First-principles data

Within MS-B86bl, Pt substituting for Pd (site 1 of 4) in Ca2Pd9Bi (P4/mmm) (1 in 18) is found to have an electronic density of states near the Fermi level (within about 0.4 eV) of 0.710 states/eV per atom.

A (100)-oriented surface of orthorhombic Ni3Cu intermetallic (Imm2) (film thickness 7.4 Å) was studied in mTASK, where its electronic density of states near the Fermi level (within about 0.2 eV) equals 0.866 states/eV per atom, its electron spin polarization in an energy window around E_F equals -72.44 % and its largest local spin magnetic moment μ_spin equals 0.874 Bohr magnetons.

A (001)-oriented surface of monoclinic potassium iridium oxide (K2IrO4) (C2/m) (film thickness 17.4 Å) was studied in BEEF-vdW (remark: doubtful: it includes the strain energy of another functional's geometry), where its surface formation energy equals 0.6 J m-2.

trigonal Ba2 H2 Se1 (P-3m1) was studied in r2SCANh, where its theoretical widest gap in the density of states around E_F equals 2.896 eV and its theoretical electronic gap between occupied and empty levels equals 2.896 eV.

Within r²SCAN, marcasite-type ruthenium diphosphide (Pnnm) is found to have an atomic volume of 15 Å³ per atom. Measurements on it find a volume of 14.42 Å³/atom (diffraction).

Within r2SCAN+D3(BJ), a two-dimensional (2D) nanosheet of hexagonal platinum ditelluride (P6_3mc) (4-layer slab) is found to have an avg. NN distance r_NN of 2.688 Å, a thickness d from the bottommost to the topmost atom of 19.92 Å and an average spacing between neighboring layers of 5.710 Å.

Within r2SCAN+D3(BJ)-ATM, triclinic strontium palladium silicide (Sr3Pd3Si) (P-1) is found to have an electronic density of states near the Fermi level (within about 0.4 eV) of 0.433 states/eV per atom.

Within GGA-PBEsol, a (001)-oriented surface of orthorhombic tin sesquiselenide (Pnma) (film thickness 7.1 Å) is found to have an electron affinity (EA) of 4.8 eV.

BaPdCu5P2 (P4/mmm) was studied in AM05, where its electronic density of states near the Fermi level (within about 0.4 eV) equals 0.358 states/eV per atom.

Within r²SCAN, tetragonal CoPt2 intermetallic (I4/mmm) is found to have an atomic volume of 14 Å³ per atom.

Within DFT-LDA, the (010) surface of In5Cl3I2 (C2/m) (4.8 Å film) is found to have an electron affinity (EA) of 2.6 eV.

Within r²SCAN, tetragonal iron nickel phosphide (FeNi5P) (P4/mmm) is found to have a unit-cell parameter a of 3.567 Å and a unit cell dimension c of 6.164 Å.

A Cd substitutional on Ag (CdAg) in CuAl2-type AgIn2 (12.5% Cd doping) was studied in r²SCAN, where its electronic density of states near the Fermi level (within about 0.4 eV) equals 0.370 states/eV per atom.

Within r2SCAN+D3(BJ), monoclinic In2 S3 Sb2 Te3 (Pm) is found to have a unit-cell parameter a of 7.031 Å, a b of 4.040 Å, a unit cell dimension c of 9.955 Å, a density of 5.750 g/cm3, an avg. NN distance r_NN of 2.713 Å and a lattice angle β of the conventional cell of 103.5 °.

A Sr substitutional on Ba (SrBa) (site 2 of 2) in monoclinic barium manganese oxide (Ba2MnO3) (C2/c) (substituted fraction x = 1/8) was studied in GGA-PBEsol (remark: not the ground state), where its ΔE_sub equals 0.0 eV.

Sb substituting for Te (site 1 of 5) in Ge8S3Te5 (Pm) (1 in 10) was studied in HSE (remark: doubtful: it includes the strain energy of another functional's geometry), where its ΔE_sub equals 0.7 eV.

TiRuRhAl (F-43m) was studied in r2SCAN+SOC, where its electronic density of states near the Fermi level (within about 0.4 eV) equals 0.126 states/eV per atom.

Within r²SCAN, N substituting for As in rock-salt InAs (Fm-3m) (1 in 16) is found to have an electronic density of states near the Fermi level (within about 0.4 eV) of 0.405 states/eV per atom.

AgAu3Sn4Sb4 (P-43m) was studied in HSE, where its ΔE_f equals 0.0 eV atom⁻¹.

The (001) surface of Ni8Sb (I4/mmm) (7.2 Å film) was studied in HSE (remark: doubtful: the cells may be in different spin or electronic states, so their differences needn't come from the stated change), where its magnetization M equals 0.8 μ_B/atom.

Within r²SCAN, a Pd substitutional on Ta (PdTa) (6-fold site) in Ta4AlC3 MAX phase (12.5% Pd doping) is found to have an electronic density of states near the Fermi level (within about 0.4 eV) of 0.268 states/eV per atom.

orthorhombic PtPd14Bi intermetallic (Amm2) was studied in HSE, where its electronic density of states near the Fermi level (within about 0.4 eV) equals 1.085 states/eV per atom.

Pd4Au5 (I4/mmm) was studied in GGA-PBEsol, where its ΔE_f equals -0.1 eV atom⁻¹.

Within HSE, a (010)-oriented surface of monoclinic Zr2NiCu intermetallic (P2_1/m) (film thickness 8.3 Å) is found to have a work function of 3.8 eV.